Q: What does r²SCAN+rVV10 give for Cu1 Ga3 P2 Se2 [P4̄m2]?
A: The mean atomic volume is 20.8 A^3/atom.

Q: What does r2SCAN give for Th2S3-type titanium(III) oxide?
A: The mean atomic volume is 9.0 A^3/atom.
In the lab, Ti2O3 (R-3c) shows a volume of 10.53 Å³/atom (diffraction).

Q: What does r2SCAN give for antiperovskite Co₃SnC [Pm3̄m]?
A: The mean atomic volume is 11.2 A^3/atom.

Q: What does r2SCAN give for KO3 [I4/mcm]?
A: The mean atomic volume is 16.4 A^3/atom.
Experimentally, KO3 (I4/mcm) has a volume of 16.35 Å³/atom (diffraction).

Q: What does r²SCAN+U give for Cu1 O11 V4 [Cm]?
A: The mean atomic volume is 11.5 A^3/atom.

Q: What does r2SCAN give for orthorhombic gadolinium scandate?
A: The mean atomic volume is 12.5 A^3/atom.
In experiments on it, the volume is 12.47 Å³/atom (diffraction).

Q: What does r²SCAN+U+rVV10 give for α-FeSO4 [Cmcm]?
A: The mean atomic volume is 11.4 A^3/atom.
Measurements on FeSO4 (Pnma) find a volume of 11.81 Å³/atom (293 K, diffraction).

Task: estimate the r²SCAN+U result for Fe8 O9 [P1̄].
Answer: mean atomic volume 10.5 A^3/atom

Task: estimate the r2SCAN result for Y4ZnSe3 [I4/mmm].
Answer: mean atomic volume 24.3 A^3/atom

Q: What does r²SCAN+U+rVV10 give for Cu1 Ge4 O12 Y2 [P1̄]?
A: The mean atomic volume is 13.0 A^3/atom.

Task: estimate the r2SCAN result for Cd20 Nd1 Ni2 [Fd3̄m].
Answer: mean atomic volume 20.5 A^3/atom

Task: estimate the r²SCAN+U result for Ag1 F6 Mn1 [P1̄].
Answer: mean atomic volume 12.7 A^3/atom

Task: estimate the r2SCAN result for K2NaAlF6 [Fm-3m].
Answer: mean atomic volume 13.2 A^3/atom
Measurements on it find a volume of 13.36 Å³/atom (diffraction).

Task: estimate the r2SCAN result for Ag1 As1 O3 [C2/m].
Answer: mean atomic volume 12.2 A^3/atom
As measured, Ag1 As1 O3 (Pca21) has a volume of 13.57 Å³/atom (diffraction).

Q: What does r2SCAN give for Nb3GaC2 [P63/mmc]?
A: The mean atomic volume is 13.3 A^3/atom.

Task: estimate the r2SCAN result for N1 Pt1 V2 [P6₃/mmc].
Answer: mean atomic volume 11.6 A^3/atom

Task: estimate the r2SCAN result for Ir2 Si3 [R3̄c].
Answer: mean atomic volume 16.6 A^3/atom

Task: estimate the r2SCAN result for LiPrSb [Pnma].
Answer: mean atomic volume 25.1 A^3/atom

Task: estimate the r2SCAN result for Ge3 Pt1 Tb2 [P6/mmm].
Answer: mean atomic volume 20.7 A^3/atom

Task: estimate the r2SCAN result for NaBeAsO4 [I-4].
Answer: mean atomic volume 12.0 A^3/atom

Q: What does r2SCAN give for C2 Ga1 V4 [P6₃/mmc]?
A: The mean atomic volume is 11.3 A^3/atom.

Task: estimate the r²SCAN+U result for Ti4O7 [P1].
Answer: mean atomic volume 10.8 A^3/atom
When Ti4O7 (P-1) is measured, the volume is 10.57 Å³/atom (diffraction).

Task: estimate the r2SCAN result for Co1 Mn1 N2 [R3m].
Answer: mean atomic volume 10.2 A^3/atom

Task: estimate the r2SCAN result for Al3 C6 Zr4 [P6₃/mmc].
Answer: mean atomic volume 12.3 A^3/atom